We ran PET-OMat-S (machine-learned potential) on Ti2Nb3CrN6 [Cm] and found that its lowest optical phonon frequency at Γ (imaginary shown as negative) is 48.98 cm^-1.
We ran rev-vdW-DF2 on MoReS4 [P-6m2] (at 3 GPa) and found that its mean atomic volume is 16.7 Å³/atom.
We ran LDA (VWN) on LiCuO2 [Cmcm] (remark: doubtful: the gap is so narrow that the bands may be crossed or inverted) and found that its calculated band gap is 0.05 eV.
We ran r²SCAN+rVV10 on CdIn2SnO6 [P-3m1] (remark: doubtful: it includes the strain energy of another functional's geometry) and found that its E_form is -1.63 eV/atom.
When Fe8Co5Ni3 [P2/m] (biaxial ε_∥ = -1.6%, (001) plane) is calculated with MACE-MPA-0 (machine-learned potential) (remark: doubtful: it relaxed to a cell whose proportions differ from the given one's by over 8%), the mean atomic volume is 11.6 Å³/atom.
When a 2D sheet of ordered In0.5Ga0.5Se (+1% in-plane biaxial strain) is calculated with PBE+D3(BJ), the ionization potential (IP) is 5.56 eV.
In experiments on SrZrO3 (Pnma), the volume is 13.79 Å³/atom (diffraction). We ran PET-MAD-S 1.6+D3(BJ) (machine-learned potential) on cubic SrZrO3 [Pm-3m] and found that its mean atomic volume is 14.1 Å³/atom.
When Cs3YV2O8 [P-3m1] is calculated with PBE+U, the mean atomic volume is 20.0 Å³/atom.
We ran vdW-DF2 on KTiOSe [Pmm2] (using the RbTiOSe cell parameters) and found that its net magnetization is 0.25 Bohr magnetons per atom.
When NaLiMn2O4 [Imma] is calculated with PBE+U, the E_form is -1.94 eV/atom.
In experiments on unstrained BaTiO3 (Pm-3m), the band gap is 3.41 eV (thermal gap from high-temperature equilibrium conductivity (above 600 C), conductivity minimum vs PO2). When BaTiO3 [Pm-3m] (using the PbTiO3 cell parameters) is calculated with GW (G0W0@PBE), the calculated band gap is 3.18 eV.
When SrTiO3 [Amm2] (1.5 GPa) is calculated with DFT-PBEsol, the longest center-to-vertex distance in the Sr coordination polyhedron is 2.775 Å and the change in cell volume is -0.905 %.